First-principles data

Within HISS, YCd4O(BO3)3 (Cm) (with r2SCAN cell and atomic positions) is found to have a calculated least direct gap of 4.87 eV. Within HSEsol, delafossite CuAlO2 (R-3m) is found to have a calculated least direct gap of 3.91 eV. Within LAK, wurtzite CuH is found to have a calculated least direct gap of 1.86 eV. Tl2Te (C2/c) was studied in r2SCAN+D3, where its calculated least direct gap equals 0.85 eV. Within an optimally tuned hybrid with spin-orbit coupling, Ba2InSbSe5 (Cmc21) (geometry: r2SCAN-rVV10) is found to have a calculated least direct gap of 2.21 eV. Within r2SCAN0, KAg2SbS3 (P-1) (with r2SCAN cell and atomic positions) is found to have a calculated least direct gap of 3.48 eV. La4InSbS9 (P41212) was studied in HSEsol, where its calculated least direct gap equals 3.09 eV. When it is measured, the optical gap is 2.07 eV. Within HSE06 with spin-orbit coupling, Ba4Ga4SnSe12 (P-421c) (on the r2SCAN+rVV10 structure) is found to have a calculated least direct gap of 2.29 eV. As measured, it has a band gap of 2.16 eV (tetragonal). LiInS2 (Pna21) was studied in BLYP, where its calculated least direct gap equals 1.98 eV. When it is measured, the band gap is 3.59 eV (298 K). Within G₀W₀@r2SCAN, orthorhombic perovskite LaGaO3 (with r2SCAN cell and atomic positions) is found to have a calculated least direct gap of 5.95 eV. Experimentally, it has a band gap of 4.4 eV. Within r2SCAN0, wurtzite-stannite Cu2MgSiS4 (with r2SCAN cell and atomic positions) is found to have a calculated least direct gap of 4.06 eV. In the lab, it shows a band gap of 3.2 eV (powder, UV/Vis/NIR diffuse reflectance). Within B3LYP, Hg3AsS4Cl (P63mc) (with r2SCAN cell and atomic positions) (remark: it relaxed far from the starting structure) is found to have a calculated least direct gap of 3.08 eV. Within LC-ωPBE, TlSe-type TlInTe2 (geometry: r2SCAN-rVV10) is found to have a calculated least direct gap of 4.90 eV. Within vdW-DF2, antiferroelectric orthorhombic PbHfO3 is found to have a calculated least direct gap of 2.70 eV. As measured, it has a band gap of 3.4 eV (perovskite, optical measurement). Within vdW-DF3-opt2, SnGeS3 (P21/c) is found to have a calculated least direct gap of 1.52 eV. Experimentally, it has a band gap of 2.23 eV. Within TASK, YNiSb (F-43m) (on the r2SCAN structure) is found to have a calculated least direct gap of 1.40 eV.